First-principles data

compound & symmetry & case & method & remark & computed energy band gap [eV] & expt. \\
\hline
Zr2Si3C5 & I-4m2 & - & DFT (r2SCAN) & - & 0.00 & - \\
Y3ZrO & Pm-3m & - & DFT-PBEsol & - & 0.00 & - \\
Ti3Co2Cu2 & I4/mmm & - & AM05 & - & 0.00 & - \\
CaBi2ZrO6 & R3 & 8 GPa & hybrid DFT (HSE06) & - & 4.28 & - \\
K4Na2SbBi & P-6m2 & - & hybrid DFT (HSE06) & - & 0.59 & - \\
Y2Si2O7 (yttrium pyrosilicate) & P2_1/m & +2.25% shear deformation between [001] and [010] & hybrid DFT (HSE06) & - & 7.07 & - \\
LiMgPdSn & P4/nmm & - & DFT (r2SCAN) & - & 0.00 & - \\
RbHg2ScTe4 & I222 & +1.5% shear deformation between [010] and [100] & GLLB-SC & - & 2.41 & - \\
cubic Laves phase NbCo2 & - & under uniaxial strain of -3% in the [001] direction & DFT (r2SCAN) & - & 0.00 & unstrained NbCo2 (MgCu2 type, Fd-3m): band gap 0 eV (a metal, no gap) \\
MgGeN2 & R-3m & - & DFT-PBEsol & - & 2.36 & MgGeN2 (Pna21): band gap 4.28 eV (film, optical transmittance) \\
Ni3AgCu2 & P3m1 & - & PBEsol+SOC & - & 0.00 & - \\
NiAu5In2 & Pmm2 & - & r²SCAN-L & - & 0.00 & - \\
LaMnTiSn2 & I-4m2 & - & MS-PBEl & doubtful & 0.00 & - \\
BaFePtO6 & P-31c & alternating spin-up and spin-down (0001) planes & hybrid DFT (HSE06) & - & 0.00 & - \\
H4Hg2N2BrCl & Pmm2 & (001) in-plane biaxial strain of +1.2% & DD-r²SCANH & - & 4.40 & - \\
SrYKSe3 & Cmcm & - & hybrid DFT (HSE06) & doubtful: the cell's symmetry or starting geometry may have kept it from a lower structure & 2.80 & - \\
Sc2Mn3Fe & P63/mmc & - & hybrid DFT (HSE06) & - & 0.00 & - \\
KCuH3 & I4/mmm & lattice parameters set to KAuH3 values & WC & - & 1.03 & - \\
HfZrSeO5 & Pm & -1.5% uniaxial strain along [010] & r²SCAN50 & - & 4.32 & - \\
SrPdSe & I41md & - & MS2 & doubtful: the gap is so narrow that the bands may be crossed or inverted & 0.09 & - \\
Zr2Ir3CuSi4 & P-4m2 & (001) in-plane biaxial strain of +1% & hybrid DFT (HSE06) & - & 0.00 & - \\
SbTe3 & Cmcm & - & DFT (LDA) & - & 0.00 & - \\
AgSnGaF6 & P3 & (0001) in-plane biaxial strain of -1.5% & hybrid DFT (HSE06) & - & 5.03 & - \\
CrSn2O6 & P42/mnm & -1.6% uniaxial strain along [110] & hybrid DFT (HSE06) & - & 2.18 & - \\
Pb2Sn2SeTe3 & C2/m & - & B1WC & - & 0.67 & - \\
NbMnAl & P6_3/mmc & alternating spin-up and spin-down (0001) planes & hybrid DFT (HSE06) & - & 0.00 & - \\
Ba2FeH6 & Fm-3m & - & PBE0 & - & 3.77 & - \\
Cu2ZnGeS4 & Ama2 & - & hybrid DFT (HSE06) & - & 0.00 & Cu2ZnGeS4 (wurtz-stannite, Pmn21): band gap 2.25 eV (direct) \\
C24H16S2 & P21 & at 1 GPa & DFT (LDA) & - & 1.61 & - \\
Co4Au5 & I4/mmm & ferromagnetic & DFT (r2SCAN) & - & 0.00 & - \\
Ga4BPAs4 & Imm2 & - & BLYP & - & 0.00 & - \\
MgTiCdGa & Pmmm & -1.5% biaxial strain in the (010) plane, other dimensions held & hybrid DFT (HSE06) & - & 0.00 & - \\